| formula | space group | case | theory | theoretical band gap [eV] | observed |
|---|---|---|---|---|---|
| SrGaTaSe5 | C2/c | - | B1WC | 0.25 | - |
| NbSiC2 | R3m | - | SCAN | 0.00 | - |
| Ti4CrPt3 | P4/mmm | lattice parameters set to Ti4CrNi3 values | DFT-r2SCAN | 0.00 | - |
| Ca5Ga4Pb | P4/mmm | - | r2SCAN+rVV10 | 0.00 | - |
| Pd2NiIn | P4/mmm | lattice parameters set to Pd2AuIn values | DFT-HSE06 | 0.00 | - |
| ordered CsPt2Se0.5S2.5 | Cm | - | rVV10 | 1.17 | - |
| ZrSnS2Te2 | P-3m1 | - | DFT-HSE06 | 0.00 | - |
| S | Pm-3m | - | vdW-DF3-opt1 | 0.00 | S (native sulfur, Fddd): band gap = 2.6 eV (approximate) |
| PtTaS2Se2 | C2/m | - | r2SCAN+D3(BJ) | 0.00 | - |
| Ag2In4BiSbS4 | C222 | - | DFT-HSE06 | 0.00 | - |
| Li3VO4 | I4/mmm | lattice parameters set to Li3NbO4 values | M11 | 6.75 | unstrained Li3VO4 (Pmn21): optical gap = 3.87 eV (single crystal, UV-visible transmission edge) |
| MnFe3Te4 | P-42m | - | DFT-PBEsol | 0.00 | - |
| MnB2 | P6/mmm | ε_[0001] = +1.2%, uniaxial | DFT (LDA) | 0.00 | unstrained MnB2 (P6/mmm): band gap = 0 eV (a metal, no gap) |
| RbMg4Sb3 | P4/mmm | - | DD-RSH-CAM | 1.46 | - |
| Ba2BiTaO6 | R-3 | - | GW (G₀W₀@PBE) | 3.42 | Ba2BiTaO6 (R-3): band gap = 3.2 eV (film, 40 nm, optical absorption) |
| Na3BrI2 | Imm2 | - | DFT-PBEsol | 3.59 | - |
| CuNCO | Cm | - | DD-r2SCANH | 5.01 | - |
| C2HI5 | Pnma | under 1.5 GPa | optB88-vdW | 0.94 | - |
| ZrV2Se4Te2 | P3m1 | FM state | mBEEF | 0.00 | - |
| ZrIr6Al | P4/mmm | ε = +2% along [001], all other strain components zero | DFT-PBEsol | 0.00 | - |
| Ba5Hf4S13 | I4/mmm | - | DFT (LDA) | 0.36 | - |
| Rh2Sn3Pb | Fmm2 | - | HSE12 | 0.00 | - |
| NiTiPt | Imma | at 4.5 GPa | DFT-r2SCAN | 0.00 | - |
| V3Al | Pm-3n | - | DFT (LDA) | 0.00 | band gap = 0 eV (A15, a metal, no gap) |
| Ga2AlB2As5 | R3m | R3m order with 40% unlike pairs | MGGAC | 0.94 | - |
| Al3W3Mo2 | Cmm2 | - | DFT-r2SCAN | 0.00 | - |
| ordered AlP0.4As0.2Sb0.4 | R3m | - | DFT-HSE06 | 0.83 | - |
| MgGa6Al | P4/mmm | under 10 GPa | MS2 | 0.00 | - |
| POCl3 | Pmn21 | - | HSE06+D3 | 6.44 | - |
| monoclinic ZrO2 | - | +4.5% shear, axes [010] and [100] | DFT-PBEsol | 3.57 | unstrained ZrO2 (P21/c): band gap = 5.5 eV |
| LaFeO3 | R-3c | +−+− spin arrangement | DFT-HSE06 | 3.60 | - |
| B2 TiAu | Pm-3m | at 2.5 GPa | DFT-HSE06 | 0.00 | - |